| formula | symmetry | case | method | result | expt. |
|---|---|---|---|---|---|
| 3R-niobium diselenide | R3m, no. 160 | - | r2SCAN, from the optical spectrum | free-carrier plasma energy 2.84 eV | NbSe2 (P63/mmc): plasma energy 1.21 eV (along c, conductivity sum rule to 8) |
| N4SiSnZn2 | Pmn2_1, no. 31 | - | r2SCAN | a-axis lattice thermal conductivity at room temperature (r2SCAN, phonon BTE) 40.21 W/m-K; lattice contribution to the thermal conductivity along b at room temperature (Boltzmann transport, r2SCAN meta-GGA) 33.26 W/m-K; lattice thermal conductivity κL in the c direction at room temperature from the phonon BTE with the r2SCAN functional 42.03 W/m-K; phonon MFP at 50% of cumulative κL at room temperature from the Boltzmann transport equation with r2SCAN 395.6 nm; mean κ_lat at room temperature with no phonon–isotope scattering (r2SCAN phonon BTE) 41.68 W/m-K; proportion of heat-carrying phonon scattering due to four-phonon interactions in an r2SCAN BTE calculation at room temperature 3.7 % | - |
| Ag2HgSSe3Si | Cm, no. 8 | temperature: 300, carriers: electrons, doping: 19 | r2SCAN | effective polar-mode energy Epo 13 meV; longitudinal modulus M passed to AMSET 62 GPa | - |
| BiNa2Tl3 | C2/m, no. 12 | - | r2SCAN+rVV10 | shear modulus G 12 GPa; modulus of elasticity in tension 31 GPa | - |
| kesterite-type Ag2GeS4Zn | - | - | r2SCAN | shear modulus G 19 GPa; modulus of elasticity in tension 51 GPa | - |
| CuAu-I ordered InGaAs2 | P-4m2 | - | HSEsol | magnetic moment per atom 0.00 Bohr magnetons per atom | - |
| Mg8O16V5 | C2/m, no. 12 | - | r2SCAN | volume per atom 9.9 Å³ per atom | - |
| CaIr2Zr2 | I4/mmm, no. 139 | - | the bands' velocities (r2SCAN, with PBEsol's spin-orbit correction) | Drude plasma frequency calculated with r2SCAN 3.37 eV | - |
| divanadium carbide | P-3m1, no. 164 | - | r2SCAN+D4 | volume per atom 10.7 Å³ per atom | V2C (Pbcn): volume 10.99 Å³/atom (diffraction) |
| Ag2CdSe3SiTe | Cm, no. 8 | - | HSE06 | computed minimum direct band gap 1.26 eV | - |
| Ag2O2Pd | Immm, no. 71 | - | AMSET without the carriers' screening of phonons (r2SCAN's bands fitted to HSE06's, with spin-orbit coupling) | relative contribution of polar optical phonons to hole scattering in the pure crystal at 600 K 94 %; AMSET p-type PF_best/PF_worst at 600 K and the optimal doping for the best axis 4.6; peak thermoelectric power factor (PF) for holes along the most favorable axis calculated with AMSET at 600 K 19.7 μW/(cm K²); hole conductivity σp from AMSET (10¹⁹ holes/cm³, 600 K) 13 S/cm; AMSET carrier mobility at a p-type doping level of 10¹⁹ cm⁻³ and T = 600 K 8 cm²/Vs | - |
| SiTa2V3 | P6_3/mmc, no. 194 | - | the Boltzmann equation for a metal (on r2SCAN's electron-phonon coupling, with PBEsol's spin-orbit correction) | electron mean free path λ at room temperature (r2SCAN, with any SOC correction) 1.8 nm; intrinsic (phonon-limited) resistivity ρe-ph at room temperature (r²SCAN plus SOC correction, if any) 87.55 μΩ-cm; r2SCAN resistivity of a square wire of width 8 nm at room temperature, including any spin-orbit correction 72.7 μΩ-cm; electron transport relaxation time τtr at room temperature (Drude model, r2SCAN, incl. any SOC correction) 5.4 fs; ρ_max/ρ_min over crystal directions 1.68; e-ph-limited resistivity at room temperature, minimised over current direction 63.84 μΩ-cm | - |